{"compound": "Cs2LiInCl6", "space_group": "Fm-3m", "experimental value": "Cs2LiInCl6 (R-3m): volume = 28.02 Å³/atom (diffraction)", "method": "r2SCAN meta-GGA", "V/N [Å^3/atom]": 28}
{"compound": "Y2Sc2InN5", "space_group": "C2", "method": "AM05", "V/N [Å^3/atom]": 13}
{"compound": "MgKCl3", "space_group": "R-3", "method": "DFT (PBEsol)", "V/N [Å^3/atom]": 26}
{"compound": "Ir3CuAl3", "space_group": "R3m", "method": "r2SCAN meta-GGA", "V/N [Å^3/atom]": 14}
{"compound": "AsAl3N3Sb", "space_group": "Cm", "method": "HISS", "V/N [Å^3/atom]": 19}
{"compound": "KBiSeTe", "space_group": "R3m", "method": "HSE06 hybrid DFT", "V/N [Å^3/atom]": 34}
{"compound": "Cd6S4SeTe", "space_group": "P3m1", "method": "PET-OMat-S (machine-learned potential)", "V/N [Å^3/atom]": 28}
{"compound": "Zn2WMoN4", "space_group": "P-6m2", "method": "SCAN+rVV10", "V/N [Å^3/atom]": 10}
{"compound": "CdZnSnO4", "space_group": "Pmma", "system": "-2% uniaxial strain along [001]", "method": "r2SCAN meta-GGA", "V/N [Å^3/atom]": 13}
{"compound": "HfTiO4", "space_group": "Pmmn", "method": "DFT (PBEsol)", "V/N [Å^3/atom]": 10}
{"compound": "chalcopyrite CdSnP2", "space_group": "I-42d", "method": "r2SCAN meta-GGA", "V/N [Å^3/atom]": 26}
{"compound": "Zr2SeS", "space_group": "Ama2", "method": "DFT (PBEsol)", "V/N [Å^3/atom]": 18}
{"compound": "LaIrGe3", "space_group": "I4mm", "method": "r2SCAN+rVV10", "V/N [Å^3/atom]": 20}
{"compound": "NiBiNO", "space_group": "P4/nmm", "method": "DFT (PBEsol)", "V/N [Å^3/atom]": 13}
{"compound": "Hf5Mn4Co", "space_group": "P4/mmm", "method": "DFT (PBEsol)", "V/N [Å^3/atom]": 15}
{"compound": "Cd3Be3S2Se4", "space_group": "P3m1", "method": "HSE06 hybrid DFT", "V/N [Å^3/atom]": 22}
{"compound": "CoCu2Al4", "space_group": "C2/m", "method": "DFT-LDA", "V/N [Å^3/atom]": 13}
{"compound": "L12 FePd3", "space_group": "Pm-3m", "method": "HSE06 hybrid DFT", "V/N [Å^3/atom]": 15}
{"compound": "Cs2USe4", "space_group": "I4/mmm", "method": "SevenNet-0 (machine-learned potential)", "V/N [Å^3/atom]": 40}
{"compound": "LiYbCd", "space_group": "P-6m2", "system": "-1.5% uniaxial strain along [11-20]", "method": "DFT (PBEsol)", "V/N [Å^3/atom]": 24}
{"compound": "Ge3SSe3Te2", "space_group": "P3m1", "system": "-3.6% biaxial strain in the (0001) plane", "method": "rev-vdW-DF2", "V/N [Å^3/atom]": 23}
{"compound": "Mn2IrRh2PtAl2", "space_group": "P-4m2", "method": "SevenNet-0 (machine-learned potential)", "V/N [Å^3/atom]": 14}
{"compound": "Y2GaAlN4", "space_group": "C2/m", "system": "+0.5% [010] uniaxial strain", "method": "DFT (PBEsol)", "V/N [Å^3/atom]": 12}
{"compound": "Pt2Pd5", "space_group": "C2/m", "system": "under biaxial strain of +2% in the (001) plane", "method": "SevenNet-l3i5 (machine-learned potential)", "V/N [Å^3/atom]": 16}
{"compound": "HfGeO4", "space_group": "P-4m2", "experimental value": "HfGeO4 (I41/a): volume = 10.34 Å³/atom (diffraction)", "method": "DFT (PBEsol)", "V/N [Å^3/atom]": 10}
{"compound": "B20 MnGe", "system": "under biaxial strain of +2% in the (111) plane", "method": "DFT (PBEsol)", "V/N [Å^3/atom]": 13}
{"compound": "W", "space_group": "Fm-3m", "experimental value": "W (Im-3m): volume = 15.85 Å³/atom (diffraction)", "method": "rSCAN", "V/N [Å^3/atom]": 16}
{"compound": "PbSnSTe", "space_group": "R3m", "method": "r2SCAN meta-GGA", "V/N [Å^3/atom]": 29}
{"compound": "FePt6Ni", "space_group": "P4/mmm", "method": "MACE-MPA-0 (machine-learned potential)", "V/N [Å^3/atom]": 15}
{"compound": "Cu2S3", "space_group": "R-3m", "method": "HSE06+D3(BJ)", "V/N [Å^3/atom]": 14}
{"compound": "VRuFePt", "space_group": "Pmmm", "method": "MACE-MPA-0 (machine-learned potential)", "V/N [Å^3/atom]": 13}
{"compound": "Fe4PtAl2", "space_group": "R-3m", "system": "at a pressure of 2 GPa", "method": "EAM (force field)", "V/N [Å^3/atom]": 12}